First-principles data

formula; space group; case; functional; remark; result; observed
CoPt₂Ni; Pmm2; (110) surface, thickness t = 8.6 Å; HSEsol; doubtful: the cells may be in different spin or electronic states, so their differences needn't come from the stated change; "average DOS within approximately ±0.2 eV of the Fermi level 0.319 states/eV per atom; spin polarization near the Fermi level -22.73 %; largest single-site spin moment (m_max) 2.424 μB"; -
D03 Fe₃Ge; -; Ag on the Fe site (AgFe) (next to 8 Fe), on 1 of 24 sublattice sites; PBEsol+DMFT; -; "largest long-lived d-shell local moment in the paramagnetic state 2.349 μB; maximum instantaneous local moment of a d shell 2.608 μB"; -
MgZrPtAg; F4̄3m; (110) surface, thickness t = 7.0 Å; r2SCAN+SOC; doubtful: it includes the strain energy of another functional's geometry; surface energy γ 1.3 J m-2; -
PtSSe; P3m1; neutral S-on-Se antisite (site 2 of 4), 36-atom cell, from the pure elements; MACE-MPA-0 (machine-learned potential); doubtful: it includes the strain energy of another functional's geometry; energy of formation 0.0 eV; -
Co2P2O7; C2/m; (110) surface, 15.0 Å film; HSE12; -; net spin moment 0.5 μB/atom; -
CaLaS2; P4/mmm; (110) surface, 17.2 Å film; r2SCAN+SOC; -; surface energy γ 0.6 J m-2; -
Pt₈Te; I4/mmm; neutral Pt vacancy (VPt) (next to 10 Pt and 2 Te), periodic cell with 27 atoms; HSEsol; -; average DOS within approximately ±0.4 eV of the Fermi level 0.665 states/eV per atom; -
MgFe₆Ge₆; P6/mmm; -; r²SCAN; -; "unit cell dimension a 5.049 Å; unit-cell edge length c 8.182 Å"; a = 5.067, c = 8.047 Å
ilmenite-type zinc metastannate; -; As on the Sn site (AsSn), on 1 of 8 sublattice sites; GGA-PBEsol; -; substitution energy E_sub 2.1 eV; -
In₅AlP₆; C2; Te on the P site (TeP) (site 3 of 3), on 1 of 18 sublattice sites; PET-OMat-S (machine-learned potential); -; substitution energy E_sub 0.2 eV; -
Au3GaSn; P21/m; (010) surface, 8.4 Å film; GGA-PBEsol; -; WF 4.7 eV; -
D022 vanadium trialuminide; I4/mmm; Si on the vanadium site (Si_V), on 1 of 9 sublattice sites; SOGGA11; -; average DOS within approximately ±0.4 eV of the Fermi level 0.501 states/eV per atom; -
Ta₄IrCo; P4/mcc; (101) surface, thickness t = 9.8 Å; optB86b-vdW; -; WF 4.6 eV; -
CaAuZn3; I4mm; (100) surface, 4.1 Å film; HSE06; -; calculated electronic band gap 0.0 eV; -
Zr₂CoGe₂; C2/m; (010) surface, thickness t = 7.9 Å; HSE06; -; WF 4.3 eV; -
TiTa2W3; P4/mmm; Hf substituting for Ta, 1 in 8; HSE06; -; average DOS within approximately ±0.4 eV of the Fermi level 0.922 states/eV per atom; -
Cd₄GeSe₆; Cc; Te on the Se site (TeSe) (site 1 of 6), on 1 of 24 sublattice sites; HSE06; -; "calculated largest energy gap near the Fermi level 1.601 eV; calculated highest occupied to lowest unoccupied eigenvalue gap 1.601 eV"; undoped Cd4GeSe6 (Cc): band gap 1.77 eV (single crystal, direct, photocurrent quantum yield spectra)
GaAl4P2Sb3; Imm2; -; r²SCAN; -; "unit cell dimension a 4.158 Å; b-axis lattice constant 20.80 Å; unit-cell edge length c 5.880 Å"; -
BaRuIrAs2; -; (100) film, about 8 Å thick, with Rh for the outermost Ru; HSE06; doubtful; WF 4.2 eV; -
Fe₃Sn; P6₃/mmc; -; GGA-PBEsol; -; "average DOS within approximately ±0.4 eV of the Fermi level 0.769 states/eV per atom; spin polarization near the Fermi level -25.60 %; largest single-site spin moment (m_max) 2.211 μB"; ordered moment 2.2 μB (for Fe, saturation magnetisation)
Sr₂PdAuIn₄; Amm2; (010) surface, thickness t = 11.4 Å; HSE06; -; calculated electronic band gap 0.0 eV; -
ZnMnSiO₅; P1̄; Ta on the Mn site (TaMn) (site 1 of 2), on 1 of 4 sublattice sites; r²SCAN; not the ground state; "total magnetization of the cell 10 μB; largest single-site spin moment (m_max) 3.075 μB"; -
Pd₅Au₄Ag₂; P1̄; -; HSE06; -; average DOS within approximately ±0.4 eV of the Fermi level 0.301 states/eV per atom; -
BaAg₄Sb₂; P4₂/mnm; (100) surface, thickness t = 12.7 Å; HSE06; -; calculated electronic band gap 0.0 eV; -